Calculated properties

A neutral missing selenium atom (VSe) in trigonal Ba7AgGa5Se15 (barium silver gallium selenide) in P31c (Se-rich) was studied in r2SCAN+rVV10, where its formation energy equals 1.98 eV.
α-sodium vanadium trioxide was studied in HSE06, where its calculated least direct gap equals 4.90 eV. In experiments on it, the band gap is 3.1 eV (powder, 295 K, diffuse reflectance).